First-principles data

Crystal	Space group	System	measured	Functional	Remark	Result
TaV2MoO6	R3	at 5 GPa	-	HSE06	doubtful	maximum spin magnetic moment on a single atom 2.441 Bohr magnetons
ScNi₄Au	F-43m	+3.6% uniaxial strain along [111]	-	PBEsol	-	DOS within ~0.2 eV of EF 1.087 states/eV per atom; strain energy 11.70 meV atom⁻¹; σ (uniaxial, tension positive) 8.071 GPa
BaO	P6₃/mmc	-	BaO (cubic, Fm-3m): formation enthalpy -548.1 kJ/mol (298 K)	r²SCAN	-	heat of formation -2.72 eV atom⁻¹
VSn₂S₃Se₃	R3	+1.2% biaxial strain in the (0001) plane	-	r2SCAN+D3(BJ)	-	volume 23.4 Å³/atom
K₂Pb₂S₃	C2/m	-	-	LDA	-	volume 30.8 Å³/atom
rock-salt MgSe	Fm-3m	+4.5% biaxial strain in the (110) plane	-	PBEsol	-	volume 21.6 Å³/atom
BiTeF	P3m1	-0.8% uniaxial strain along [11-20]	-	LDA	doubtful: it relaxed to a cell whose proportions differ from the given one's by over 8%	volume 23.0 Å³/atom
InP	P42/mnm	-	InP (F-43m): volume 25.41 Å³/atom (diffraction)	LDA	-	volume 26.0 Å³/atom
BaAuAl₆	P4/mmm	-	-	r²SCAN	-	DOS within ~0.2 eV of EF 0.245 states/eV per atom
B₆Sb₅P	P31m	-	-	PBEsol	doubtful	average high-frequency dielectric constant 11.20; isotropically averaged refractive index n(λ → ∞) 3.346
Mg₂Nb₂S₇	C2/m	-	-	MS1	-	heat of formation -0.97 eV atom⁻¹
CdInAlSe3Te	P1	-	-	r²SCAN	-	lowest q = 0 optical phonon frequency ν_opt (minus sign if imaginary) 55.07 1/cm; average high-frequency dielectric constant 6.539; isotropically averaged refractive index n(λ → ∞) 2.557
Pb₄CdS₅	R-3m	-	-	B1WC	-	calculated smallest valence-to-conduction band gap at the same k-point 1.015 eV
Ga5AlP3As3	P3m1	-	-	LDA	-	calculated energy gap 0.78 eV
SrCuPb	I4₁md	on the lattice of SrCuGe	-	HSE06	-	lowest q = 0 optical phonon frequency ν_opt (minus sign if imaginary) 52.70 1/cm
1T-TiS2	P-3m1	-	a = 3.41, c = 5.702 Å (298 K, powder X-ray diffraction), density 3.22 g/cm³ (approximate)	r2SCAN+D3(BJ)	-	a 3.403 Å; unit-cell edge length c 5.697 Å; density ρ 3.254 g/cm³; average nearest-neighbor distance ⟨dNN⟩ 2.415 Å; shortest Ti nearest-neighbour distance 2.415 Å; maximum distance from Ti to its first-shell neighbors 2.415 Å
V₂Pb	I4/mmm	on the lattice of Ta2Pb	-	LDA+SOC	-	calculated energy gap 0.00 eV
ordered Mg₀.₅Zn₀.₅O	P-6m2	+2% biaxial strain in the (10-10) plane	-	PBEsol on HSE06 bands + SOC	-	μn (directional avg., T = 300 K) 161.6 cm²/Vs; electron mobility (strain-plane average, 300 K) 159.3 cm²/Vs; out-of-plane electron mobility at 300 K under in-plane strain 166.1 cm²/Vs
Na2LaBiS4	P2/m	-	-	PET-OMat-S (machine-learned potential)	-	heat of formation -1.31 eV atom⁻¹
Y₂ScInN₄	Cmmm	+2.4% biaxial strain in the (001) plane	-	r²SCAN	without LO-TO splitting	highest Γ-point phonon frequency 605 1/cm
Mg2ScPd3	P4/mmm	-	-	PBEsol	-	bulk elastic modulus 108 GPa
TaMoN₂	Pmn2₁	-	-	rMS-RPBEl	-	volume 12.4 Å³/atom
Sc3RuAg2	P4/mmm	on the lattice of Sc3RuPt2	-	r²SCAN	-	electrical resistivity at 300 K 11.6 μΩ·cm
ordered Na₂Se₀.₅S₀.₅	Pmmn	2 + 2 superlattice	-	PET-MAD-S 1.6+D3(BJ) (machine-learned potential)	-	heat of formation -1.32 eV atom⁻¹